First-principles data

When Sb at the Cd position in hexagonal cesium cadmium tribromide (P6$_3$/mmc) (1 of 6 replaced) is calculated with PBEsol+D3, the computed largest spacing between adjacent energy levels near the Fermi level is 2.696 eV and the computed highest occupied to lowest unoccupied eigenvalue gap is 0.000 eV. Experiment gives undoped CsCdBr3 (P63/mmc) an optical gap of 4.1 eV (experimental value quoted from earlier work).
We ran optB86b-vdW on a sheet of AlVSe4 (P2/m) (1 layer) and found that its electron spin polarization in an energy window around E$_F$ is 32.37 % and its largest on-site spin moment is 0.169 μB.
We ran DFT (PBE) on a sheet of Ga3TeSeS and found that its ionisation energy is 5.68 eV.
We ran MACE-MPA-0 (machine-learned potential) on the (010) facet of orthorhombic strontium tin sulfide (SrSnS$_3$) (Pnma) (film thickness 5.8 Å) and found that its surface formation energy is 0.34 J/m².
We ran DFT (PBE) on the monoclinic calcium diantimonide(010) surface (P2$_1$/m) (film thickness 6.4 Å) and found that its surface formation energy is 0.65 J/m².
When the (100) facet of monoclinic barium lanthanum chloride (BaLa$_2$Cl$_8$) (C2/m) (film thickness 4.2 Å) is calculated with DFT (PBEsol), the ionisation energy is 7.32 eV.
When a two-dimensional crystal of trigonal ordered Hf$_{0.75}$Zr$_{0.25}$S$_2$ (P$\bar{3}$m1) (2 monolayers) is calculated with PBE+D3(BJ), the EA is 5.26 eV.
We ran r2SCAN meta-GGA on Au at the Zn position (site 2 of 2) in monoclinic ordered Mg$_{0.5}$Zn$_{0.5}$O (C2/m) (1 of 6 replaced) and found that its unit-cell parameter a is 15.69 Å, its cell length b is 3.053 Å, its cell parameter along the c axis is 5.224 Å, its average nearest-neighbor distance at the 6-coordinate dopant site is 2.293 Å and its volume change per atom is 4.151 %.
We ran PET-OMAD-S (machine-learned potential) on the (10$\bar{1}$0) facet of trigonal tantalum niobium carbide (Ta$_2$NbC$_3$) (P$\bar{3}$m1) (film thickness 8.1 Å) and found that its surface formation energy is 3.64 J/m².
We ran AM05 on a neutral Si vacancy defect (next to 4 Si) in cubic ordered Sn$_{0.125}$Si$_{0.875}$ (P$\bar{4}$3m) (tin-rich, 32 atoms/cell) (remark: doubtful: it includes the strain energy of another functional's geometry) and found that its E$_f$ is 2.64 eV.
When a neutral interstitial Ar atom in hexagonal Th-Cu compound ThCu$_2$ (P6/mmm) (36 atoms per supercell) is calculated with r2SCAN meta-GGA, the maximum change in position of a host atom is 1.551 Å.
We ran r2SCAN meta-GGA on a neutral Cr vacancy defect in tetragonal magnesium chromite (I4$_1$/amd) (28-atom host supercell, chemical potentials taken from the elemental phases) (remark: doubtful) and found that its E$_f$ is 6.79 eV.
We ran DFT (PBEsol) on a neutral N vacancy defect (site 1 of 8) in trigonal ordered In$_{0.375}$Al$_{0.625}$N (P3m1) (48-atom host supercell, chemical potentials taken from the elemental phases) and found that its E$_f$ is 4.16 eV.
We ran PET-OMat-S (machine-learned potential) on monoclinic chromium tantalum nitride (CrTaN$_2$) (Cm) (remark: not the ground state) and found that its E$_f$ is -0.58 eV atom⁻¹.
When CuPt-ordered Ga$_{0.5}$Al$_{0.5}$As is calculated with PET-OMat-S (machine-learned potential), the volume is 23.7 A^3/atom.
We ran HSE06@PBE on the tetragonal rutile tin(IV) oxide(001) surface (film thickness 6.4 Å) and found that its ionisation energy is 8.35 eV. As measured, SnO2 (P42/mnm) has an ionisation energy of 8.6 eV.
When a two-dimensional crystal of trigonal ordered SnSe$_{0.5}$S$_{1.5}$ (P$\bar{3}$m1) (2 monolayers) is calculated with DFT-LDA, the EA is 5.56 eV.
When theta-aluminum(III) oxide is calculated with DFT-LDA (remark: doubtful: it includes the strain energy of another functional's geometry), the E$_f$ is -3.41 eV atom⁻¹. When Al2O3 (rhombohedral, R-3c) is measured, the formation enthalpy is -1675.7 kJ/mol (298 K).
When Sb at the Te position (site 3 of 4) in trigonal MoSTe (P3m1) (1 of 12 replaced) is calculated with DFT-LDA (remark: doubtful), the net magnetic moment of the simulation cell (spin only) is 0.000 μB and the largest on-site spin moment is 0.000 μB.
We ran r²SCAN+SOC on Hf at the Nb position (site 1 of 2) in orthorhombic titanium niobium nitride (TiNb$_2$N$_3$) (Cmcm) (Hf doping level: 12.5%) and found that its density of electronic states g(E) within roughly 0.4 eV on either side of the Fermi level is 0.380 states/eV per atom.
We ran DFT (PBEsol) on the corundum-type diindium trioxide(0001) surface (film thickness 19.3 Å) and found that its computed minimum direct energy gap is 1.159 eV. As measured, bulk In2O3 (bixbyite, Ia-3) has a band gap of 2.9 eV (direct).
We ran DFT (PBE) on the orthorhombic Au-Pb-Sn compound AuPb$_2$Sn$_2$(100) surface (Aea2) (film thickness 6.9 Å) and found that its surface formation energy is 0.40 J/m².
We ran DFT (PBEsol) on the (11-20) surface of SrSnMoO6 (P312) (10.7 Å film) and found that its EA is 5.36 eV.
We ran DFT (PBEsol) on a film with its surfaces parallel to the (001) planes of Au-Ga compound AuGa (about 13 Å thick, with zinc in place of the outermost gallium) and found that its density of electronic states g(E) within roughly 0.2 eV on either side of the Fermi level is 0.283 states/eV per atom.